DFT results

compound & space group & system & lab value & method & remark & result \\
\hline
Pt8Cu & I4/mmm & - & - & r2SCAN meta-GGA & - & density of states within about 0.2 eV of the Fermi energy 1.136 states/eV per atom; polycrystalline shear modulus in the Voigt-Reuss-Hill approximation 79.28 GPa; aggregate Young's modulus Y (VRH) 216.0 GPa; c$_{11}$ 375.8 GPa; c$_{12}$ 184.5 GPa; c$_{13}$ 223.5 GPa \\
Hg2Ge2SeS & Fmm2 & - & - & HSE06 hybrid DFT & - & calculated electronic band gap 0.00 eV \\
In2CuGeO5 & P3m1 & on the lattice of Sc2CuGeO5 & - & BEEF-vdW & doubtful: the cells may be in different spin or electronic states, so their differences needn't come from the stated change & density of states within about 0.2 eV of the Fermi energy 0.403 states/eV per atom \\
Cs$_4$RbAuO$_2$Se & #123 & - & - & r2SCAN meta-GGA & doubtful & harmonic average of the effective mass of holes over crystal directions 1.803 m_0 \\
La$_4$Y$_3$AlO$_{12}$ & #2 & +2.4% biaxial strain in (100), no Poisson relaxation & - & evGW@r2SCAN & - & calculated electronic band gap 7.88 eV \\
HgGe$_3$C$_2$ & #156 & - & - & PET-MAD-S 1.6 (machine-learned potential) & - & volume per atom 16.9 Å³/atom \\
W$_5$Ta & #123 & (001) in-plane biaxial strain of -1% & - & r2SCAN meta-GGA & - & volume per atom 16.1 Å³/atom \\
Sr3Ga2As4 & C2/m & - & - & DFT (PBEsol) & - & formation energy -0.82 eV per atom \\
Hf$_3$Zr$_3$CoBi$_2$ & #189 & (0001) in-plane biaxial strain of -1% & - & r2SCAN meta-GGA & - & lattice constant a 7.765 Å; c lattice constant 3.683 Å; volumetric mass density 11.11 g cm⁻³; mean distance to the closest neighbouring atom 2.819 Å; distance from bismuth to the closest atom in its first coordination shell 3.017 Å; distance from Bi to its farthest first-shell neighbor 3.063 Å \\
CaVIrGe$_2$ & #119 & - & - & HSE06 hybrid DFT & doubtful: it includes the strain energy of another functional's geometry & formation energy -0.61 eV per atom \\
L12 FePd$_3$ & #221 & under 5 GPa pressure & FePd3 (Pm-3m) at ambient pressure: band gap 0 eV (a metal, no gap) & r2SCAN meta-GGA & - & calculated electronic band gap 0.00 eV \\
NiFe$_2$Se$_4$ & #12 & -2.25% biaxial strain in (001), no Poisson relaxation & - & PBEsol+DMFT & - & max. long-lived d moment (PM state) 1.667 μB; max. instantaneous d moment 2.318 μB; mass enhancement m*/m 2.989 \\
Mg$_7$S$_5$Se$_2$ & #166 & (0001) in-plane biaxial strain of -2.4% & - & DFT (PBEsol) & - & harmonic average of the effective mass of holes over crystal directions 0.479 m_0; strain energy E$_s$ 11.08 meV per atom; direction-averaged in-plane stress σ$_{ip}$ (positive for tension) -4.200 GPa \\
Nb2CrMo & P4/mmm & - & - & r2SCAN meta-GGA & - & density of states within about 0.2 eV of the Fermi energy 0.743 states/eV per atom; average band velocity magnitude at E$_F$ 6.247 10⁵ m/s \\
CoCuAl & #156 & - & - & HSE06 hybrid DFT & - & magnetic moment 0.63 μB/atom \\
In$_2$Al$_4$As$_3$P$_3$ & #156 & (0001) in-plane biaxial strain of +0.75% & - & r2SCAN meta-GGA & - & volume per atom 23.6 Å³/atom \\
Hf$_2$VSe$_6$ & #12 & - & - & rev-vdW-DF2 & - & lattice constant a 16.24 Å; length of lattice vector b 3.617 Å; c lattice constant 7.652 Å; volumetric mass density 6.811 g cm⁻³; mean distance to the closest neighbouring atom 2.594 Å; interaxial angle β in the conventional cell 107.0 deg \\
FePt6Pd & P4/mmm & - & - & DFT (PBEsol) & - & volume per atom 14.6 Å³/atom \\
ScNbO4 & P-4m2 & on the lattice of YNbO4 & ScNbO4 (P2/c): optical gap 4.8 eV (from a fit with excitons, not a Tauc plot, at room temperature, by diffuse reflectance, on a powder) & TPSS & - & calculated lowest direct band-gap energy E$_{dir}$ 1.942 eV \\
Cu$_5$Zn$_4$In & #123 & - & - & r2SCAN+SOC & - & density of states within about 0.2 eV of the Fermi energy 0.219 states/eV per atom \\
N & #2 & +0.75% [010] uniaxial strain & - & r2SCAN+D3(BJ) & - & m$_e$* 1.31 m_0 \\
Sr3Cu2O5 & Cmmm & - & - & r2SCAN meta-GGA & - & formation energy -2.11 eV per atom \\
MnFe$_3$Te$_4$ & #111 & - & - & HSE06 hybrid DFT & - & largest local spin magnetic moment μ$_{spin}$ 4.125 μB \\
Sc$_3$Cu$_4$ & #139 & +1.6% biaxial strain in (001), no Poisson relaxation & - & HSE06 hybrid DFT & - & calculated electronic band gap 0.00 eV \\
Re & #194 & - & - & MACE-MPA-0 (machine-learned potential) & - & volume per atom 15.2 Å³/atom \\
LaYScAlO$_6$ & #146 & (0001) in-plane biaxial strain of +1.6% & - & HSE06 hybrid DFT & - & calculated lowest direct band-gap energy E$_{dir}$ 5.905 eV \\
Hf$_3$Ti$_3$CoSb$_2$ & #189 & using the Hf$_3$Zr$_3$CoSb$_2$ cell parameters & - & PET-OMat-S (machine-learned potential) & - & polycrystalline shear modulus in the Voigt-Reuss-Hill approximation 43.15 GPa; aggregate Young's modulus Y (VRH) 109.8 GPa; c$_{11}$ 152.0 GPa; c$_{12}$ 62.16 GPa; c$_{13}$ 53.07 GPa; c$_{33}$ 100.3 GPa \\
Heusler TiCo2Al & Fm-3m & - & ordered moment 0.35 μB (for Co) & r2SCAN-L & - & density of states within about 0.2 eV of the Fermi energy 0.344 states/eV per atom; average band velocity magnitude at E$_F$ 3.551 10⁵ m/s; spin polarization near E$_F$ 99.84 %; largest local spin magnetic moment μ$_{spin}$ 0.661 μB \\
Ba$_2$SrZr$_2$TiO$_9$ & #164 & - & - & r2SCAN meta-GGA & doubtful & harmonic average of the effective mass of holes over crystal directions 1.252 m_0 \\
Sc4AlSeS2 & P2/m & - & - & r2SCAN meta-GGA & - & average Al-site bond length (6 nearest neighbors) 2.739 Å \\
Sc8ZrP6 & R-3 & at 1.5 GPa & - & r2SCAN meta-GGA & - & density of states within about 0.4 eV of the Fermi energy 0.442 states/eV per atom; polycrystalline shear modulus in the Voigt-Reuss-Hill approximation 48.40 GPa; aggregate Young's modulus Y (VRH) 120.6 GPa; c$_{11}$ 155.4 GPa; c$_{12}$ 59.10 GPa; c$_{13}$ 53.38 GPa \\
Ta$_6$W$_5$Nb & #71 & - & - & DFT-LDA & - & density of states within about 0.4 eV of the Fermi energy 0.869 states/eV per atom \\